PdIn (space group P6/mmm) by r²SCAN => density 9.046 g/cm³, mean distance to the nearest neighbour 2.768 Å, lattice constant a 5.609 Å, lattice constant c 4.471 Å, shortest distance from Pd to another atom 2.760 Å
HfTiSnS6 (space group R-3, #148) by r2SCAN+rVV10 => energy of formation -1.3 eV per atom
TaW2S4Se2 (space group P3m1, #156), +2.25% equibiaxial strain in (0001), other strain components zero by r2SCAN+D3(BJ) => mean distance to the nearest neighbour 2.486 Å, shortest distance from S to its first shell of neighbours 2.445 Å, longest distance from S to its first shell of neighbours 2.446 Å
LiZrCoPb (space group P4222, #93) by BEEF-vdW (remark: doubtful: it includes the strain energy of another functional's geometry) => energy relative to the F-43m order 133.2 meV/atom
MnPb2 (space group I4/mcm, #140) by GGA-PBEsol (remark: not the ground state) => density of states within about 0.4 eV of the Fermi level 0.770 states/eV per atom, spin polarisation near the Fermi level -28.77 %, largest spin moment on one atom 3.224 μB, orbital moment of the most magnetic element 0.073 μB, shear modulus (Hill average) 26.44 GPa, Young's modulus (Hill average) 66.41 GPa
C8H6Te2 (space group P21/c) by DFT-LDA (remark: doubtful) => mean electron mass 2.18 electron masses
LuZrNO2 (space group I212121, #24), P = 8 GPa by HSE06+BSE => refractive index at 589 nm with excitons 2.449
SnPb5S3Te3 (space group Cm) by GGA-PBEsol => computed band gap 0.3 eV
Ta3AgAu2Zn6 (space group Cmmm, #65) by r²SCAN => density of states within about 0.4 eV of the Fermi level 0.350 states/eV per atom, shear modulus (Hill average) 54.71 GPa, Young's modulus (Hill average) 146.1 GPa, Poisson's ratio (Hill average) 0.335, longitudinal speed of sound in a polycrystal 4.171 km/s, transverse speed of sound in a polycrystal 2.076 km/s
TmCsTe2 (space group R-3m, #166) by HSEsol => net moment 0.5 μB per atom
SiGe (space group P-4m2, #115), +1.5% isotropic strain within the (100) plane by r²SCAN => onset of strong absorption (10 per μm) 2.096 eV, reflectance at 589 nm 43.93 %, refractive index at 589 nm 4.880, extinction coefficient at 589 nm 0.488, refractive index at 193 nm 0.931, extinction coefficient at 193 nm 2.722
TaCo6Ag5 (space group Cmmm, #65) by r²SCAN => volume 14 Å³ per atom
delafossite CuAlO2 (space group R-3m), +2% uniaxial strain along [0001] by DFT-LDA => volume 10 Å³ per atom [observed: unstrained CuAlO2 (R-3m): volume = 10.04 Å³/atom (diffraction)]
Y2ZnHfO6 (space group C2/m) by SevenNet-l3i5+D3(BJ) (machine-learned potential) => bulk modulus 134 GPa
ZrO2 (space group Pnma, #62), cell parameters taken from TiO2 by WC => computed band gap 4.5 eV [observed: unstrained ZrO2 (phase not stated): band gap = 5.8 eV (indirect)]
HfTa3V4 (space group Cmmm, #65) by PBEsol+DMFT => largest lasting moment of a d shell in the paramagnet 0.675 μB, largest instantaneous moment of a d shell 1.980 μB, mass enhancement of the quasiparticles 1.447
Ta3V3In2 (space group I4mm, #107) by MACE-MPA-0 (machine-learned potential) (remark: without LO-TO splitting) => top optical phonon 196 cm⁻¹
GaS2 (space group P-1) by r2SCAN+D3(BJ) => energy of formation -0.6 eV per atom
K2TcF6 (space group P-3m1, #164), cell parameters taken from Ag2TcF6 by r²SCAN (remark: doubtful: the average over energy may be far from the value at the Fermi level itself, and can even change the other way) => density of states within about 0.2 eV of the Fermi level 1.653 states/eV per atom
Y2TiCu6 (space group P6/mmm, #191) by AM05 (remark: doubtful) => density of states within about 0.2 eV of the Fermi level 0.907 states/eV per atom
InAl5As4P2 (space group P3m1), at 2 GPa by DD-r2SCANH => computed band gap 2.4 eV
NaLu2NbO6 (space group R3, #146), R3 chemical order, 12% hetero-pairs by MACE-MPA-0 (machine-learned potential) => volume 14 Å³ per atom
GdGa2 (space group P6/mmm, #191) by GGA-PBEsol => volume 21 Å³ per atom [observed: volume = 21.30 Å³/atom (diffraction)]
C16H48Ge4Ga2P2 (space group P-1) by r2SCAN+rVV10 => mean electron mass 0.50 electron masses
TaV2Nb2Si10 (space group I4/mmm, #139), P = 7.5 GPa by GGA-PBEsol => density of states within about 0.4 eV of the Fermi level 0.363 states/eV per atom
C10H6N4O4 (space group Fmmm, #69), P = 1 GPa by vdW-DF3-opt1 => volume 9 Å³ per atom [observed: C10H6N4O4 (Fmmm) at ambient pressure: volume = 9.86 Å³/atom (293 K, diffraction)]
Sc3Ti3Rh4In6 (space group Amm2, #38), cell parameters taken from Hf3Sc3Rh4In6 by GGA-PBEsol => density of states within about 0.4 eV of the Fermi level 0.672 states/eV per atom
Cd5SSeTe3 (space group R3m, #160), cell parameters taken from Hg5SSeTe3 by DFT-LDA => computed band gap 0.0 eV
TlVF6 (space group R-3, #148) by r²SCAN => elastic Debye temperature 136.7 K
MoW6Al (space group R-3m) by MS1 => volume 16 Å³ per atom
ZnAl2O4 spinel by HSE => computed smallest direct gap 5.937 eV, median energy of the optical transitions 13.92 eV
Pt2NiAl3 (space group P4/mmm, #123) by DFT-LDA => volume 13 Å³ per atom